Calculated properties

Task: estimate the DFT (PBEsol) result for RuFe2ZnC (P4/mmm) (+2.4% uniaxial strain along [001]).
Answer: length of lattice vector a 3.747 Å, cell parameter along the c axis 4.062 Å, crystal density 8.448 g/cc, average nearest-neighbour interatomic distance 2.060 Å, shortest center-to-vertex distance in the C coordination polyhedron 1.874 Å and longest C bond length in the first coordination shell 2.031 Å

Task: estimate the r2SCAN meta-GGA result for InMg2Y3 (No. 164).
Answer: length of lattice vector a 5.343 Å, cell parameter along the c axis 6.554 Å, crystal density 4.408 g/cc and average nearest-neighbour interatomic distance 3.216 Å

Q: What does r2SCAN meta-GGA give for Mg2Zn2CdSe4Te (Cm) (R3m order with 20% unlike pairs)?
A: The length of lattice vector a is 34.79 Å, the b is 4.213 Å, the cell parameter along the c axis is 7.286 Å, the crystal density is 4.585 g/cc and the average nearest-neighbour interatomic distance is 2.538 Å.

Task: estimate the r2SCAN meta-GGA result for μ-Co6Ta7 (under uniaxial strain of +3% in the [0001] direction).
Answer: length of lattice vector a 4.896 Å, cell parameter along the c axis 26.82 Å, crystal density 14.50 g/cc, average nearest-neighbour interatomic distance 2.559 Å, shortest center-to-vertex distance in the Co coordination polyhedron 2.394 Å and longest Co bond length in the first coordination shell 3.002 Å

Task: estimate the r2SCAN meta-GGA result for Ge6Se5Te (No. 12) (P = 2 GPa).
Answer: length of lattice vector a 17.39 Å, b 3.951 Å, cell parameter along the c axis 8.100 Å, crystal density 5.865 g/cc, average nearest-neighbour interatomic distance 2.684 Å and shortest center-to-vertex distance in the Te coordination polyhedron 2.896 Å

Task: estimate the r2SCAN meta-GGA result for CsTe (No. 189) (P = 0.5 GPa).
Answer: length of lattice vector a 10.45 Å, cell parameter along the c axis 6.674 Å, crystal density 4.112 g/cc, average nearest-neighbour interatomic distance 3.323 Å and mean distance between the cesium site and the 6 closest atoms 3.874 Å

Task: estimate the r2SCAN meta-GGA result for Ru3V5 (No. 123) (+0.75% (001) biaxial strain).
Answer: length of lattice vector a 2.986 Å, cell parameter along the c axis 11.98 Å, crystal density 8.674 g/cc, average nearest-neighbour interatomic distance 2.579 Å, shortest center-to-vertex distance in the Ru coordination polyhedron 2.597 Å and longest Ru bond length in the first coordination shell 2.599 Å

Measurements on unstrained Ti2O (anti-CdI2 type, P-3m1) find a = 2.959 Å (298 K). Measurements on unstrained Ti2O (hexagonal, P-3m1) find a density of 5 g/cm³ (X-ray density).
Task: estimate the r2SCAN meta-GGA result for anti-CdI2-type dititanium oxide (No. 164) (under uniaxial strain of +1% in the [0001] direction).
Answer: length of lattice vector a 2.950 Å, cell parameter along the c axis 4.868 Å, crystal density 5.058 g/cc, average nearest-neighbour interatomic distance 2.151 Å, shortest center-to-vertex distance in the O coordination polyhedron 2.151 Å and longest O bond length in the first coordination shell 2.151 Å

Q: What does r2SCAN meta-GGA give for Pt5W (No. 123) (P = 10 GPa)?
A: The length of lattice vector a is 2.732 Å, the cell parameter along the c axis is 11.95 Å, the crystal density is 21.58 g/cc, the average nearest-neighbour interatomic distance is 2.726 Å, the shortest center-to-vertex distance in the W coordination polyhedron is 2.721 Å and the longest W bond length in the first coordination shell is 2.732 Å.

Task: estimate the r2SCAN meta-GGA result for TiV2W (Immm) (-2% biaxial strain in the (100) plane).
Answer: length of lattice vector a 3.158 Å, b 4.338 Å, cell parameter along the c axis 8.460 Å, crystal density 9.558 g/cc, average nearest-neighbour interatomic distance 2.594 Å and shortest center-to-vertex distance in the Ti coordination polyhedron 2.683 Å

As measured, Cu3Sn (Pmmn) has a = 4.32, b = 5.49, c = 4.74 Å (diffraction, on the paper's own axes). As measured, unstrained Cu3Sn (orthorhombic Cu3Ti type, Pmmn) has a density of 8.9 g/cm³.
Task: estimate the r2SCAN meta-GGA result for ε-Cu3Sn (No. 59) (under uniaxial strain of -1.2% in the [010] direction).
Answer: length of lattice vector a 4.298 Å, b 5.408 Å, cell parameter along the c axis 4.826 Å, crystal density 9.158 g/cc, average nearest-neighbour interatomic distance 2.610 Å and shortest center-to-vertex distance in the Cu coordination polyhedron 2.578 Å

Q: What does r2SCAN meta-GGA give for CoRhRu6Sc8 (No. 65)?
A: The length of lattice vector a is 6.369 Å, the b is 12.75 Å, the cell parameter along the c axis is 6.391 Å, the crystal density is 7.216 g/cc, the average nearest-neighbour interatomic distance is 2.750 Å and the shortest center-to-vertex distance in the Ru coordination polyhedron is 2.742 Å.